L12 PtCu3 / r2SCAN (remark: doubtful: it includes the strain energy of another functional's geometry) / energy of formation -0.15 eV/atom; vs measured: formation enthalpy -43.19 kJ/mol (powder, direct synthesis calorimetry)
CoPdNi2Ge4 in Pm, under biaxial strain of -2.4% in the (001) plane / PBEsol / density of states within about 0.2 eV of the Fermi level 0.332 states/eV per atom / energy relative to the unstrained cell 12.14 meV/atom / mean in-plane stress, positive in tension -5.964 GPa
ZrTi6PtSi8 in Pm, at 7.5 GPa / r2SCAN / volume 14.5 Å³/atom
Mo2BC (molybdenum borocarbide) in I-4m2, (001) biaxial strain, ε_∥ = +2%, ε_⊥ = 0 / PBEsol / mean distance to the nearest neighbour 2.100 Å / shortest distance from Mo to its first shell of neighbours 2.301 Å / longest distance from Mo to its first shell of neighbours 2.454 Å
SnSiO4 in P2 / rigid-ion Morse (force field) / lowest optical phonon at the zone centre (negative if imaginary) 23.49 cm⁻¹
Y2O2Se in I4/mmm, at 1.5 GPa / PBEsol / lattice constant a 3.771 Å / lattice constant c 11.87 Å / density 5.683 g/cm³ / mean distance to the nearest neighbour 2.404 Å / shortest distance from Se to its first shell of neighbours 3.242 Å / longest distance from Se to its first shell of neighbours 4.089 Å
HfSSe, sheet / LDA / mean distance to the nearest neighbour 2.551 Å / height between the outermost atoms 2.997 Å / lattice constant a 3.620 Å / mean distance from the Hf site to its 6 nearest neighbours 2.573 Å
anatase-type zirconia, +1% strain along the [001] axis, no transverse cell relaxation / PBEsol (remark: without LO-TO splitting) / top optical phonon 610 cm-1; vs measured: unstrained ZrO2 (monoclinic, P21/c): highest zone-centre phonon 757 cm⁻¹ (highest Raman-active mode, Raman spectroscopy)
LaNbO4 (lanthanum niobate) in P-4m2 / LDA / energy of formation -3.25 eV/atom
CdZnTiSe4 in I-4 / PET-OMAD-S (machine-learned potential) (remark: without LO-TO splitting) / top optical phonon 328 cm-1
Sn3S2Te in P-3m1 / HSE03 (remark: doubtful: the step to a band edge, which was taken from another method's bands, may not hold here) / calculated band gap 0.00 eV
Ge3Si3N8 in R3 / PET-OMat-S (machine-learned potential) / bulk modulus 217 GPa
hcp Sr in P63/mmc / AM05 (remark: doubtful) / mean Fermi velocity 2.455 10⁵ m/s
Ni12HgAl3 in P4/mmm / PET-OMat-S (machine-learned potential) (remark: without LO-TO splitting) / top optical phonon 329 cm-1
Mg2CdO3 in Immm / optB88-vdW / hole mass (harmonic mean over directions) 1.276 m_e
BaAlPb in P-6m2 / vdW-DF2 / energy of formation -0.44 eV/atom
Co2CuAl3 in C2/m, -3.6% biaxial strain in the (001) plane / PET-OMat-S (machine-learned potential) / volume 12.2 Å³/atom
PdAg3 in I4/mmm, +1.5% uniaxial strain along [001] / LDA / density of states within about 0.2 eV of the Fermi level 0.291 states/eV per atom / mean Fermi velocity 9.877 10⁵ m/s / energy relative to the unstrained cell 0.567 meV/atom / uniaxial stress, positive in tension 0.961 GPa
cinnabar mercury telluride, (0001) biaxial strain, ε_∥ = +1%, ε_⊥ = 0 / GW (G₀W₀@PBE) / calculated smallest direct gap 1.375 eV; vs measured: unstrained HgTe (F-43m): band gap 0.0 eV (300 K)
Ga2AlPSb2 in P3m1 / PET-MAD-S 1.6 (machine-learned potential) / elastic constant C44 29.62 GPa / Poisson's ratio (Hill average) 0.257 / Vickers hardness (empirical estimate) 4.891 GPa / longitudinal speed of sound in a polycrystal 4.604 km/s / transverse speed of sound in a polycrystal 2.635 km/s / elastic Debye temperature 293.6 K
Mg2Ni3Ga in R-3m, +1.5% uniaxial strain along [1-100] / SevenNet-l3i5 (machine-learned potential) / energy relative to the unstrained cell 1.139 meV/atom / uniaxial stress, positive in tension 1.740 GPa
NaCl-type cadmium selenide / SCAN / bulk modulus 76 GPa; vs measured: bulk modulus 74 GPa (6-coordinate, high-pressure phase)
Mg6SSe3Te2 in P3m1 / HSEsol / calculated smallest direct gap 2.356 eV
WMoS4 in P-6m2 / PBE+D3(BJ) / lowest optical phonon at the zone centre (negative if imaginary) 32.78 cm⁻¹ / mean electronic relative permittivity 12.18 / long-wavelength refractive index (mean over directions) 3.489
WC-type niobium nitride, +2% strain along the [0001] axis, no transverse cell relaxation / TPSS / density of states within about 0.2 eV of the Fermi level 0.093 states/eV per atom
hexagonal close-packed zirconium, +0.5% uniaxial deformation along [0001] / EAM (force field) (remark: without LO-TO splitting) / top optical phonon 181 cm-1
AuLi2F3 in I4/mmm / PET-MAD-S 1.6 (machine-learned potential) (remark: doubtful: it relaxed to a cell whose proportions differ from the given one's by over 8%) / lowest optical phonon at the zone centre (negative if imaginary) -182.6 cm⁻¹
NbRh in Pmma, -2% uniaxial deformation along [010] / PBE / density of states within about 0.2 eV of the Fermi level 0.977 states/eV per atom / mean Fermi velocity 4.167 10⁵ m/s
TaNbCo6 in P-6m2 / LAK / density of states within about 0.2 eV of the Fermi level 0.747 states/eV per atom
MoTaTe4 in P-6m2 / LDA / density of states at the Fermi level 0.663 states/eV per atom
WMoTe4, nanosheet / PBEsol / energy of formation -0.18 eV/atom
InGaPSb in P3m1, under biaxial strain of -0.8% in the (0001) plane / WC / density of states within about 0.2 eV of the Fermi level 0.186 states/eV per atom / mean Fermi velocity 3.508 10⁵ m/s